Computed values

[DFT (LDA)] VNbS4, 2D slab, biaxially strained in plane by +2%: magnetic moment per atom = 0.00 μ_B/atom
[LDA (VWN)] cubic platinum monosilicide in F-43m, #216: N(E) within ~0.2 eV of E_F = 0.402 states/eV per atom, mean Fermi speed = 9.571 10⁵ m/s
[RPBE] orthorhombic CrTaNbC3 in Amm2, #38, nonmagnetic calculation (remark: doubtful: it includes the strain energy of another functional's geometry): total energy with respect to the ferromagnetically initialized calculation = 313.0 meV per Cr atom
[MACE-MPA-0 (machine-learned potential)] cubic Pb2NbZrO6 in Fm-3m, #225: Voigt–Reuss–Hill shear modulus = 44.51 GPa, Young's modulus (Voigt–Reuss–Hill average) = 122.0 GPa, C11 = 264.8 GPa, C12 = 103.8 GPa, C44 = 29.26 GPa, ν (Hill average) = 0.371
[PBE0@PBE] tetragonal Mg2CdSnO4 in P4mm, #99: calculated VBM–CBM gap = 2.07 eV
[DFT (r2SCAN)] cubic CaCo2O4 in Fd-3m, #227: E_f = -1.84 eV atom⁻¹
[PET-OMat-S (machine-learned potential)] tetragonal FePdCo2 in P4/mmm, #123 (remark: without LO-TO splitting): maximum zone-center phonon frequency (no LO-TO splitting) = 246 cm-1
[PET-OMAD-S (machine-learned potential)] rhombohedral CdRuPSb in R3m, #160: E_f = 0.06 eV atom⁻¹
[DFT (PBE)] Sc3Al2N5 in R-3m, +2% biaxial strain in the (11-20) plane, other dimensions held: E(ε) − E(0) = 12.98 meV per atom, average in-plane stress (tensile positive) = 9.874 GPa
[PET-OMAD-S (machine-learned potential)] rhombohedral ordered Hf0.6Zr0.4N in R-3m, #166, +2% uniaxial deformation along [1-100]: E(ε) − E(0) = 4.297 meV per atom, uniaxial stress σ (positive in tension) = 5.805 GPa
[MACE-MPA-0 (machine-learned potential)] orthorhombic MoMn5Ir2 in Amm2, #38: bulk elastic modulus = 120 GPa
[DFT (PBEsol)] trigonal SnSi2 in P-3m1, #164: E_f = 0.18 eV atom⁻¹
[DFT (PBEsol)] tetragonal IrCu2 in I4/mmm, #139, (110) biaxial strain, ε = -1% (remark: doubtful): lattice strain perpendicular to the (110) planes = 1.144 %
[DFT (r2SCAN)] cubic CoPdCuIn in F-43m, #216: N(E) within ~0.2 eV of E_F = 0.469 states/eV per atom, mean Fermi speed = 7.413 10⁵ m/s, degree of spin polarisation around E_F = -36.31 %, largest single-site spin moment (m_max) = 1.822 μB
[PBE+D3(BJ)] rhombohedral ordered Ga0.6Al0.4P in R3m, #160: calculated VBM–CBM gap = 1.64 eV
[PET-OMat-S (machine-learned potential)] trigonal Ba2LaRu3O9 in P-3m1, #164: Voigt–Reuss–Hill shear modulus = 55.59 GPa, Young's modulus (Voigt–Reuss–Hill average) = 149.4 GPa, C11 = 240.8 GPa, C12 = 119.2 GPa, C13 = 117.0 GPa, C33 = 244.4 GPa
[DFT (PBEsol)] FeCoPdNi in Pmmm, +3% biaxial strain in the (100) plane, other dimensions held: N(E) within ~0.2 eV of E_F = 0.784 states/eV per atom, degree of spin polarisation around E_F = -59.11 %, largest single-site spin moment (m_max) = 2.913 μB, E(ε) − E(0) = 27.77 meV per atom, average in-plane stress (tensile positive) = 11.77 GPa
[DFT (LDA)] Li2Mg in Fd-3m: volume = 18.6 Å³ per atom
[GFN1-xTB (tight binding)] Ti4CN3 in Pm-3m, +0.5% uniaxial strain along [110]: E(ε) − E(0) = 0.305 meV per atom, uniaxial stress σ (positive in tension) = 1.484 GPa
[SevenNet-l3i5 (machine-learned potential)] rhombohedral ordered In0.2Al0.8P in R3m, #160, -3% uniaxial deformation along [0001]: volume = 21.4 Å³ per atom
[DFT (LDA)] monoclinic InGa3N3As in Cm, #8 (remark: without LO-TO splitting): maximum zone-center phonon frequency (no LO-TO splitting) = 608 cm-1
[DFT (LDA)] black arsenic, 0.5 GPa: volume = 21.6 Å³ per atom; vs experimental value: As (Cmce) at ambient pressure: volume = 22.13 Å³/atom (diffraction)
[PET-MAD-S 1.6 (machine-learned potential)] orthorhombic ordered Si0.5Ge0.5 in Pmna, #53, (001) biaxial strain, ε = -1%: lowest optical phonon frequency at Γ (imaginary shown as negative) = 80.88 cm-1
[revPBE] cubic titanium(IV) oxide in Fm-3m, #225, constrained to the HfO2 lattice: calculated VBM–CBM gap = 1.01 eV; vs experimental value: unstrained TiO2 (anatase, I41/amd): band gap = 3.2 eV (bulk)
[DFT (PBEsol)] hexagonal ordered Ta0.4Nb0.6N in P-6m2, #187, under biaxial strain of +1.6% in the (0001) plane, other dimensions fixed: E(ε) − E(0) = 13.67 meV per atom, average in-plane stress (tensile positive) = 12.62 GPa
[PBE+D3(BJ)] monoclinic WReS2Se2 in Pm, #6, (001) biaxial strain, ε = +4.5%: volume = 19.6 Å³ per atom
[rSCAN] cubic perovskite calcium metastannate in Pm-3m, #221: calculated VBM–CBM gap = 2.09 eV; vs experimental value: CaSnO3 (orthorhombic perovskite, Pnma): band gap = 4.4 eV
[DFT (LDA)] In2SeS, sheet: calculated VBM–CBM gap = 1.78 eV
[non-SCC DFTB (tight binding)] orthorhombic silicon(IV) oxide in Pccn, #56, (100) biaxial strain, ε = +1.6%: volume = 13.2 Å³ per atom; vs experimental value: unstrained SiO2 (P3221): volume = 12.58 Å³/atom (298 K, diffraction)
[DFT (LDA)] hexagonal aluminium monosulfide in P63mc, #186: direction-averaged hole mass m_h (harmonic mean) = 0.575 m_e
[PET-OMat-S (machine-learned potential)] rhombohedral Mo2Ru3 in R-3m, #166: volume = 14.6 Å³ per atom
[DFT (PBEsol)] CoAg in Pm-3m: N(E) within ~0.2 eV of E_F = 1.237 states/eV per atom, mean Fermi speed = 3.097 10⁵ m/s, degree of spin polarisation around E_F = -72.93 %, largest single-site spin moment (m_max) = 1.738 μB